DFT results

crystal  space group  case  theory  result  experimental value
Cs3YBr6  Fm-3m  -  r2SCAN  formation energy -2.20 eV atom⁻¹  -
MgCoO2  R-3m  at 4 GPa  PBEsol  ΔV/V<sub>0</sub> -2.055 %  -
Mn2CoPd  P4/mmm  -  PET-OMat-S (machine-learned potential)  arithmetic mean of the Voigt and Reuss shear moduli 65.02 GPa; aggregate Young's modulus Y (VRH) 170.7 GPa; elastic stiffness constant C<sub>11</sub> 200.6 GPa; elastic stiffness constant C<sub>12</sub> 129.8 GPa; elastic stiffness constant C<sub>13</sub> 124.9 GPa; elastic stiffness constant C<sub>33</sub> 208.9 GPa  -
Mn<sub>3</sub>NCl<sub>3</sub>  Pm-3m, #221  -  PET-OMat-S (machine-learned potential)  V/N 17.5 Å³ per atom  -
ilmenite MgTiO<sub>3</sub>  -  biaxially strained by +1% in the (0001) plane  PBE  V/N 10.7 Å³ per atom  unstrained MgTiO3 (R-3): volume = 10.26 Å³/atom (diffraction)
ReSSe  R3m, #160  -  PBE+D3(BJ)  V/N 17.8 Å³ per atom  -
MgZnGa4O8  F-43m  +2.4% biaxial strain in the (110) plane, other dimensions held  GFN1-xTB (tight binding)  elastic strain energy 8.650 meV atom⁻¹; avg. in-plane stress (+ = tension) 4.808 GPa  -
cubic perovskite PbZrO<sub>3</sub>  -  Pmmm prior to relaxation  PBE  formation energy -2.44 eV atom⁻¹  -